Computed values

r2SCAN predicts that CaYCo2Ga (Imm2) has an E_form of -0.1 eV/atom.

SevenNet-0+D3(BJ) (machine-learned potential) gives SrCa4MgO6 (C2/m) an E_form of -3.0 eV/atom.

LDA predicts that TiCuB (P-3m1) (remark: doubtful: it includes the strain energy of another functional's geometry) has an E_form of -0.5 eV/atom.

r2SCAN+D3(BJ)-ATM gives Zr2MoGe2 (P4/mbm) an E_form of -0.8 eV/atom.

r2SCAN predicts that Ca8Pd5AuZn2 (Fmm2) (Fmm2 configuration, 33% heteroatomic pairs) has an E_form of -0.6 eV/atom.

PBEsol predicts that Ga2AlTe4 (Aem2) has an E_form of -0.2 eV/atom.

r2SCAN+rVV10 gives Ge6SnTe8 (R-3) an E_form of 0.0 eV/atom.

HSE06 predicts that Mg2ZnAs2 (Ibam) (remark: doubtful: it includes the strain energy of another functional's geometry) has an E_form of -0.5 eV/atom.

HSE06 gives SrRuAl2 (Cmcm) an E_form of -0.4 eV/atom.

PBEsol+D3(BJ) predicts that SeO2 (P42/mnm) (remark: doubtful: it includes the strain energy of another functional's geometry) has an E_form of -0.4 eV/atom. Experimentally, SeO2 (P42/mbc) has a formation enthalpy of -230 kJ/mol (298 K).

r2SCAN gives Ga2PAs (R-3m) an E_form of -0.3 eV/atom.

LDA gives Hf3Ti3Ir2 (R32) (remark: doubtful: it includes the strain energy of another functional's geometry) an E_form of -0.5 eV/atom.

WC gives Cu4InGaAl2S8 (Amm2) (remark: doubtful: it includes the strain energy of another functional's geometry) an E_form of -0.7 eV/atom.

PBEsol+D3(BJ) gives LaBr3 (lanthanum tribromide) (P6_3/mmc) an E_form of -2.3 eV/atom. In the lab, LaBr3 (P63/m) shows a formation enthalpy of -907.3 kJ/mol (powder, 298.15 K, solution calorimetry in HCl).

PET-OMat-S (machine-learned potential) gives Cu7Pd2 (P-31m) an E_form of -0.1 eV/atom.

RPA@r2SCAN predicts that HfMoS2Te2 (P3m1) has an E_form of -0.8 eV/atom.